DFT results

| Formula | Space group | Case | Theory | Result | expt. |
|---|---|---|---|---|---|
| Zn2Cd4SeTe5 | P3m1 | -3% (0001) biaxial strain | PBEsol | volume 30 Å³/atom | - |
| half-Heusler TiIrSb | - | uniaxial strain ∥ [110]: -1.2% | DD-RSH-CAM | calculated smallest direct gap 2.348 eV | unstrained TiIrSb (F-43m): smallest direct gap 2.4 eV (powder, diffuse reflectance) |
| Ti2Co | I4/mmm | - | optB88-vdW | volume 14 Å³/atom | Ti2Co (Fd-3m): volume 12.70 Å³/atom (diffraction) |
| A-type yttrium oxide | - | +1.6% (0001) biaxial strain | r2SCAN | volume 14 Å³/atom | unstrained Y2O3 (Ia-3): volume 14.87 Å³/atom (diffraction) |